[LDA] Sc4Ag4Al3In in Imm2: calculated band gap = 0.00 eV
[BLYP] LiScO2 in I-42d (remark: doubtful: it includes the strain energy of another functional's geometry): formation energy = -3.06 eV/atom
[r²SCAN] Ba₂CoSn in R3m: formation energy = -0.22 eV/atom
[PET-MAD-S 1.6 (machine-learned potential)] Cu₂GeS₂Se in Imm2: formation energy = -0.40 eV/atom
[LDA] MgHg2Cd3S3Te3 in P31m: formation energy = -0.47 eV/atom
[r²SCAN] Ag₃VTe₄ in P4̄3m, under biaxial strain of +2% in the (110) plane (remark: without LO-TO splitting): highest zone-center phonon = 262 cm-1
[HSE06] SrCuSF in P4/nmm: calculated band gap = 2.90 eV [measured: band gap 3.1 eV]
[SOGGA] BaO₄I₂ in Ccce: hole mass (harmonic mean over directions) = 1.187 m_e